{"compound": "Pd3SeS5", "space_group": "R3", "system": "biaxially strained by +1% in the (0001) plane", "method": "rev-vdW-DF2", "density of states within about 0.2 eV of the Fermi level [states/eV per atom]": 0.353, "energy relative to the unstrained cell [meV/atom]": 1.828, "mean in-plane stress, positive in tension [GPa]": 1.700}
{"compound": "CrIn12", "space_group": "Im-3", "method": "SevenNet-l3i5 (machine-learned potential)", "remark": "not the ground state", "lowest optical phonon at the zone centre (negative if imaginary) [cm⁻¹]": 27.92}
{"compound": "Ta5Fe4Cu", "space_group": "P4/mmm", "method": "HSEsol", "calculated band gap [eV]": 0.0}
{"compound": "polar orthorhombic HfO2", "space_group": "Pca21", "method": "hybrid DFT (HSE06)", "calculated smallest direct gap [eV]": 6.351, "hole mass (harmonic mean over directions) [m_e]": 1.874, "experiment": "HfO2 (monoclinic, P21/c): smallest direct gap 5.61 eV (powder, 300 K, diffuse reflectance)"}
{"compound": "W16AgAu", "space_group": "C2/m", "method": "EAM (force field)", "shear modulus (Hill average) [GPa]": 132.4, "Young's modulus (Hill average) [GPa]": 340.7, "Poisson's ratio (Hill average)": 0.286, "longitudinal speed of sound in a polycrystal [km/s]": 4.894, "transverse speed of sound in a polycrystal [km/s]": 2.678, "elastic Debye temperature [K]": 351.2}
{"compound": "V2MoS8", "space_group": "Cmm2", "system": "at p = 1 GPa", "method": "PBEsol+DMFT", "largest lasting moment of a d shell in the paramagnet [μB]": 0.168, "largest instantaneous moment of a d shell [μB]": 1.739, "mass enhancement of the quasiparticles": 1.095}
{"compound": "C12H9NOS2", "space_group": "P21/c", "system": "at 2 GPa", "method": "DFT (r2SCAN)", "calculated band gap [eV]": 2.6}
{"compound": "3R-NbS2", "space_group": "R3m", "method": "optPBE-vdW", "bulk modulus [GPa]": 45, "experiment": "bulk modulus 57 GPa (3-layer polytype, powder X-ray diffraction in a diamond anvil cell to 14 GPa)"}
{"compound": "LaSO", "space_group": "Cmce", "method": "DFT (PBEsol)", "calculated smallest direct gap [eV]": 1.948}
{"compound": "Mg2GeSiN4", "space_group": "I-4", "method": "DFT (PBEsol)", "mean electron effective mass [m_e]": 0.35}
{"compound": "CsZn4Bi2As", "space_group": "P4/mmm", "method": "hybrid DFT (HSE06)", "density of states within about 0.2 eV of the Fermi level [states/eV per atom]": 0.128}
{"compound": "BaLuP2O8", "space_group": "P-3m1", "system": "biaxially strained by +1% in the (0001) plane", "method": "DFT (PBEsol)", "density of states within about 0.4 eV of the Fermi level [states/eV per atom]": 0.779, "energy relative to the unstrained cell [meV/atom]": 1.451, "mean in-plane stress, positive in tension [GPa]": 1.456}
{"compound": "Mo2SSeTe2", "space_group": "P3m1", "method": "r2SCAN+rVV10", "volume [Å³/atom]": 22}
{"compound": "KTlO", "space_group": "C2/m", "system": "ε_[010] = -2.4%, uniaxial", "method": "DD-PBE0", "calculated smallest direct gap [eV]": 2.974}
{"compound": "Mg3Be2Se4Te", "space_group": "Imm2", "method": "hybrid DFT (HSE06)", "volume [Å³/atom]": 23}
{"compound": "Na6CdSn2", "space_group": "C2/m", "method": "DFT (r2SCAN)", "volume [Å³/atom]": 29}
{"compound": "C2Cl6Br5SeTa", "space_group": "Cmc21", "method": "r2SCAN+D3(BJ)", "remark": "doubtful", "hole mass (harmonic mean over directions) [m_e]": 3.689}
{"compound": "Pt5Ag", "space_group": "P4/mmm", "method": "DFT (r2SCAN)", "volume [Å³/atom]": 16}
{"compound": "B2 NiTi", "space_group": "Pm-3m", "system": "at 16 GPa", "method": "DFT (PBEsol)", "volume [Å³/atom]": 12, "experiment": "NiTi (P21/m) at ambient pressure: volume 13.68 Å³/atom (diffraction)"}
{"compound": "BaAl2V2O8", "space_group": "P-3", "system": "same cell size and shape as BaAl2Zr2O8", "method": "hybrid DFT (HSE06)", "calculated band gap [eV]": 2.6}
{"compound": "VCrIr10", "space_group": "Imm2", "method": "DFT (r2SCAN)", "density of states within about 0.4 eV of the Fermi level [states/eV per atom]": 0.854}
{"compound": "stannite Cu2CdSiTe4", "space_group": "I-42m", "system": "biaxially strained by -4.5% in the (100) plane", "method": "DFT-LDA", "energy relative to the unstrained cell [meV/atom]": 23.65, "mean in-plane stress, positive in tension [GPa]": -3.172}
{"compound": "SO2", "space_group": "Cc", "method": "rev-vdW-DF2", "hole mass (harmonic mean over directions) [m_e]": 4.621}
{"compound": "C15 ZrFe2", "space_group": "Fd-3m", "method": "MS2", "net magnetic moment [μB/atom]": 1.1, "experiment": "saturation moment per atom 1.07 μB (C15)"}
{"compound": "Ti2W2Cu3", "space_group": "P3m1", "method": "EAM (force field)", "volume [Å³/atom]": 15}
{"compound": "GeAsSe", "space_group": "Pnna", "system": "ε_[100] = +3%, uniaxial", "method": "r2SCAN+D3(BJ)", "volume [Å³/atom]": 26, "experiment": "unstrained GeAsSe (Pnna): volume 24.94 Å³/atom (diffraction)"}
{"compound": "La2Sn2O7", "space_group": "Fd-3m", "system": "-1% uniaxial strain along [001]", "method": "WC", "mean electron effective mass [m_e]": 0.32}
{"compound": "Sr2ZrTiO6", "space_group": "C2/m", "method": "optB88-vdW", "remark": "doubtful: it includes the strain energy of another functional's geometry", "formation energy [eV/atom]": -3.6}
{"compound": "Al3B5N5As3", "space_group": "P3m1", "method": "TPSS", "calculated band gap [eV]": 0.0}
{"compound": "GeSi7", "space_group": "Cm", "system": "biaxially strained by +0.8% in the (010) plane", "method": "Tersoff (force field)", "volume [Å³/atom]": 21}
{"compound": "Cu5Al3", "space_group": "P3m1", "method": "EAM (force field)", "remark": "without LO-TO splitting", "highest zone-center phonon frequency [cm-1]": 285}
{"compound": "K2SnF6", "space_group": "Fm-3m", "method": "SCAN", "remark": "doubtful", "hole mass (harmonic mean over directions) [m_e]": 3.963}